Calculated properties

[revPBE] villiaumite (FNa): K0 = 38 GPa; vs expt.: bulk modulus 46.5 GPa (NaCl structure, 298 K, adiabatic)
[r²SCANh] eta-AuSn4 (Ccce): lattice parameter along the a axis = 6.540 Å, b-axis length = 11.885 Å, cell length c = 6.515 Å; vs expt.: a = 6.547, b = 11.757, c = 6.496 Å (X-ray diffraction, on the paper's own axes)